Measurements on Mg0.25Zn0.75O (alloy, wurtzite, P63mc) find a band gap of 3.8 eV (film, 300 K, optical absorption). At the PBE level, ordered Mg$_{0.25}$Zn$_{0.75}$O [Amm2] (under uniaxial strain of -3% in the [010] direction) shows a calculated bandgap energy of 1.27 eV.
According to r2SCANh, La2TiO5 [Pnma] (+2.4% uniaxial strain along [100], other dimensions held) has a calculated bandgap energy of 4.70 eV.
According to HSE06, ordered InP$_{0.6}$Sb$_{0.4}$ [I-4m2] has a calculated bandgap energy of 0.54 eV.
According to PBE0, LiAlCl$_4$ [P-4m2] has a calculated bandgap energy of 3.70 eV.
Experiment gives SrCu2Sb2 (P4/nmm) a band gap of 0 eV (a metal, no gap). At the r2SCAN+rVV10 level, SrCu$_2$Sb$_2$ [P-4m2] shows a calculated bandgap energy of 0.00 eV.
According to GW (G₀W₀@PBEsol), HfPtSi [F-43m] has a calculated bandgap energy of 1.68 eV.
At the PBEsol level, CoNi3Pt8 [Pm-3m] shows a calculated bandgap energy of 0.00 eV.
Measurements on Sn (α) find a band gap of 0.0 eV (0 K, direct). According to r2SCAN+rVV10, Sn [P6$_3$/mmc] has a calculated bandgap energy of 0.00 eV.
At the PBE level, Al3SbAs2 [P3m1] (-4.5% biaxial strain in the (0001) plane) (remark: doubtful: the gap is so narrow that the bands may be crossed or inverted) shows a calculated bandgap energy of 0.14 eV.
According to LDA, LiLaSb$_2$O$_7$ [I-4m2] (-4.5% (001) biaxial strain) has a calculated bandgap energy of 0.81 eV.
According to PBEsol, L12 TiPt3 [Pm-3m] has a calculated bandgap energy of 0.00 eV.
At the HSE06 level, Sb2FeAlO6 [C2/m] shows a calculated bandgap energy of 0.00 eV.
At the PBE level, Pb2SnS3 [P-3m1] shows a calculated bandgap energy of 0.00 eV.
According to TPSS, CrN [P-6m2] (in the unit cell of MoN) has a calculated bandgap energy of 0.00 eV.
At the optB88-vdW level, ordered Mg$_{0.5}$Cd$_{0.5}$S [I-42d] shows a calculated bandgap energy of 1.94 eV.
According to HSE06@PBE, GeSi2 [Cm] (+1.5% biaxial strain in the (001) plane, other dimensions held) has a calculated bandgap energy of 0.92 eV.